crystal  space group  case  theory  remark  formation energy [eV per atom]  experimental value
Sr2ZrSnO6  P4/mcc  -  r²SCAN  doubtful: it includes the strain energy of another functional's geometry  -3.1  -
spinel zinc aluminum selenide  -  -  PET-OMat-S (machine-learned potential)  -  -0.8  -
ZrPtSi  F-43m  -  GGA-PBE  -  -1.0  -
HfWO5  Amm2  -  DFT-LDA  -  -3.0  -
zirconium orthogermanate  P-4m2  -  MACE-MPA-0 (machine-learned potential)  -  -2.4  -
Ga3PAs2  P3m1  P3m1 order with 33% unlike pairs  PET-MAD-S 1.6+D3(BJ) (machine-learned potential)  -  -0.4  -
Al3V3As8  R3  -  PET-OMat-S (machine-learned potential)  -  0.0  -
Ti2TaVC4  C2/m  -  PW91  doubtful: it includes the strain energy of another functional's geometry  -0.8  -
ordered Zr0.75Ti0.25Si  Pm  -  optB86b-vdW  doubtful: it includes the strain energy of another functional's geometry  -0.9  -
rhombohedral potassium metaniobate  R3m  started as R3c  GGA-PBEsol  -  -2.6  KNbO3 (orthorhombic perovskite, Amm2): formation enthalpy -1336 kJ/mol (powder, 298 K, oxide melt solution calorimetry with thermochemical cycle)
Sc5GaN6  C2/m  -  vdW-DF  doubtful: it includes the strain energy of another functional's geometry  -1.8  -
Ru4GeSi3  R3  -  revPBE  -  -0.5  -
B3 titanium(IV) carbide  -  -  revPBE  doubtful: it includes the strain energy of another functional's geometry  -0.2  TiC (Fm-3m): formation enthalpy -184.6 kJ/mol
WCr7N8  P3m1  -  RPBE  doubtful: it includes the strain energy of another functional's geometry  -0.2  -
ordered CoGe0.5Si0.5  P2_1  -  GGA-PBE  -  -0.4  -
calcium boride  Pm-3m  -  GGA-PBEsol  -  -0.4  formation enthalpy -28.6 kcal/mol (298 K)